How well do first-principles methods describe langasite-type Sr3Ga3TaSi2O14?

Volume: calculated: RPBE 14.12 Å³/atom; revPBE+D3 13.36 Å³/atom; HSE06+D3 12.89 Å³/atom; B3LYP 13.63 Å³/atom; PBEsol 13.09 Å³/atom; HSE06 13.26 Å³/atom; r²SCAN 13.19 Å³/atom; PBE 13.64 Å³/atom; r2SCAN+D4 13.08 Å³/atom; SevenNet-l3i5+D3(BJ) (machine-learned potential) 13.34 Å³/atom; LDA 12.64 Å³/atom; PBE0 13.24 Å³/atom; PBE+D3 13.32 Å³/atom; r2SCAN+D3 13.05 Å³/atom | lab: 13.15 Å³/atom (diffraction)
Static dielectric constant: calculated: PBEsol 15.6; PBE 15.2; PBE0 13.4; RPBE 15.6; HSE06+D3 13.6; revPBE 15.5; LDA 15.4; PBE+D3 15.3; revPBE+D3 15.7; HSE06 13.4; r2SCAN0 12.6; r2SCANh 13.1; r2SCAN+rVV10 13.8; r²SCAN 13.5 | lab: 11.8 (langasite type, single crystal, along a, 298 K); 13.1 (Ca3Ga2Ge4O14 type, single crystal, in the basal plane); 17.9 (Ca3Ga2Ge4O14 type, single crystal, along c)